- palmierite-type Ba3Nb2O8: r2SCAN0 atomic volume 17.2 Å³ per atom [measured: volume 17.29 Å³/atom (diffraction)]
- tetragonal MgZnSe2 (space group P-4m2, #115): ensemble Monte Carlo (on r2SCAN's valleys corrected by HSE06) electron velocity roll-off from the peak field Ep to 2E_p 29 %, maximum electron drift velocity 1.81 10⁷ cm/s, E-field to attain 90% of max. electron velocity 43 kV/cm, MC-simulated electron mobility μn along the applied field 510 cm2/V·s, electron peak-velocity field 56 kV/cm, average carrier energy for electrons under a 100 kV/cm applied field 0.795 eV